DFT results

We ran DFT-r2SCAN on BiP in P6$_3$mc and found that its average volume per atom is 31.6 Å3/atom.

We ran PET-OMAD-S (machine-learned potential) on Ga3Sb2P5 in R3m (remark: without LO-TO splitting) and found that its top zone-centre optical mode is 384 cm-1.

We ran MACE-MPA-0 (machine-learned potential) on InCu$_2$ScO$_4$ in C2/m and found that its average volume per atom is 13.8 Å3/atom.

We ran DFT-PBE on VO in I4/mmm (at 4 GPa) and found that its calculated energy band gap is 0.00 eV.

When RuCoSi$_2$Ge$_2$ in R$\bar{3}$m is calculated with PET-OMat-S (machine-learned potential), the elastic stiffness constant C$_{44}$ is 54.70 GPa.

We ran DFT (LDA) on Pb2RuTiO6 in I4/m and found that its mean density of states in a window of roughly ±0.2 eV centred on E$_F$ is 0.563 states/eV per atom and its maximum local spin moment is 0.001 Bohr magnetons.

We ran DFT-PBEsol on In$_2$MgSiO$_6$ in P$\bar{6}$m2 (remark: doubtful: it includes the strain energy of another functional's geometry) and found that its ΔH$_f$ is -2.02 eV atom⁻¹.

We ran DFT-PBE on B2 TiAu in Pm$\bar{3}$m and found that its ρ is 11.60 g/cm^3, its average nearest-neighbor distance ⟨d$_{NN}$⟩ is 2.834 Å, its a is 3.273 Å and its Ti-site bond length averaged over the 8 nearest neighbours is 2.834 Å. As measured, it has a = 3.254 Å (diffraction).

When Ga$_2$NSb in P3m1 is calculated with DFT-PBE, the ρ is 5.721 g/cm^3, the average nearest-neighbor distance ⟨d$_{NN}$⟩ is 2.216 Å, the a is 3.768 Å, the unit cell dimension c is 12.99 Å and the Sb-site bond length averaged over the 4 nearest neighbours is 2.611 Å.

We ran SevenNet-l3i5+D3(BJ) (machine-learned potential) on GeSSe in P3m1 (-2.4% biaxial strain in the (0001) plane, other dimensions held) and found that its energy difference ΔE with respect to the unstrained lattice is 12.26 meV per atom and its half-trace of the in-plane stress tensor (compression negative) is -4.305 GPa.

When PbSn$_2$La in P4/mmm is calculated with PET-OMat-S (machine-learned potential), the average volume per atom is 28.9 Å3/atom.

When AlBN2 in P3m1 is calculated with DFT-PBEsol (remark: doubtful), the mean density of states in a window of roughly ±0.4 eV centred on E$_F$ is 0.241 states/eV per atom.

When TaSiC$_2$ in P3m1 is calculated with DFT-r2SCAN, the mean density of states in a window of roughly ±0.4 eV centred on E$_F$ is 0.279 states/eV per atom.

When rock-salt LaS in Fm-3m is calculated with DFT-PBEsol, the ρ is 5.811 g/cm^3, the average nearest-neighbor distance ⟨d$_{NN}$⟩ is 2.902 Å, the a is 5.803 Å and the La-site bond length averaged over the 6 nearest neighbours is 2.902 Å. When it is measured, the density is 5.61 g/cm³ (x-ray) and a = 5.84 Å (rock-salt).

We ran DFT (LDA) on a 2D slab of NbS$_2$ (+3% uniaxial strain in its plane, at right angles to a shortest lattice vector, other dimensions held) and found that its mean density of states in a window of roughly ±0.2 eV centred on E$_F$ is 0.912 states/eV per atom.

We ran DFT-PBE on GaInO$_3$ in R32 (-2.25% biaxial strain in the (10-10) plane, other dimensions held) and found that its static ε$_r$ is 14.0.